DFT results

| Formula | Space group | Functional | Result | measured |
|---|---|---|---|---|
| CaBiS₂I | C2/m, monoclinic | rev-vdW-DF2 | density ρ 5.09 g/cc; formation energy ΔE_cp relative to the most competing phases 25 meV per atom | - |
| silver antimony selenide | Fd3̄m, cubic | r²SCAN | density ρ 6.73 g/cc; formation energy ΔE_cp relative to the most competing phases 31 meV per atom; cohesive energy per atom 2.83 eV/atom | AgSbSe2 (halite, Fm-3m): density 6.6 g/cm³ |
| cesium lithium lutetium bromide (Cs₂LiLuBr₆) | P3̄m1, trigonal | GGA-PBEsol | magnetization M 0.0 μB/atom | - |
| ilmenite-type TiSnO₃ | - | DFT-LDA | magnetization M 0.0 μB/atom | - |
| Os₂O₃Cl₂ | Pmmm, orthorhombic | r²SCAN | theoretical bandgap energy 0.0 eV | - |
| lithium platinate | C2/m, monoclinic | r²SCAN | average volume per atom 9 Å3/atom | - |
| orthorhombic magnesium germanium nitride | - | HSE | theoretical direct band gap 4.14 eV | MgGeN2 (Pna21): band gap 4.28 eV (film, optical transmittance) |
| Nd2Ti3O9 | C2/m | r²SCAN | formation energy ΔE_cp relative to the most competing phases 26 meV per atom | - |
| calcium platinum hydride (CaPtH₂) | P4/mmm, tetragonal | PBEsol with the coupling to phonons | linear specific heat coefficient 3.20 mJ/(mol K²) | - |
| AgHg2Te2I | Imm2 | r²SCAN+rVV10 | average volume per atom 35 Å3/atom | - |
| niobium aluminum carbide (Nb₃Al₂C) | P4₁32, cubic | r²SCAN, from the Fermi surface | average plasma frequency ω_p 2.13 eV | - |
| vanadium nickel phosphide (V₃Ni₄P₄) | Pm, monoclinic | r²SCAN | density ρ 6.25 g/cc; cohesive energy per atom 4.97 eV/atom; density of states at the Fermi level 0.334 per eV per atom | - |
| TaSeS | P3m1, trigonal | r²SCAN | α_sol (flat surface) 53 %; −Re(ε)/Im(ε) at a wavelength of 633 nm 0.36; R at 633 nm 51 %; daylight transmittance at a film thickness of 10 nm 65 % | - |
| actinium dihydride | Fm3̄m, cubic | GGA-PBEsol | electron–phonon coupling constant times mean square phonon energy 544 meV²; electron-phonon-coupling-weighted log-average phonon energy 17.0 meV | - |
| scandium aluminum bromide (ScAlBr₆) | R3, rhombohedral | HSE | theoretical bandgap energy 4.2 eV | - |
| KLiCd3O4 | Cm | a calculation of effective masses (r²SCAN on HSE06's structure, without spin-orbit coupling) | direction-averaged hole mass 3.04 m_0; electron density-of-states effective mass 0.28 m_0; minimum directional electron effective mass 0.27 m_0; m*_e along the heaviest axis 0.31 m_0; CB to CB+1 separation ΔE at the CBM k-point 3.91 eV; density of states effective mass of holes m_dh 4.02 m_0 | - |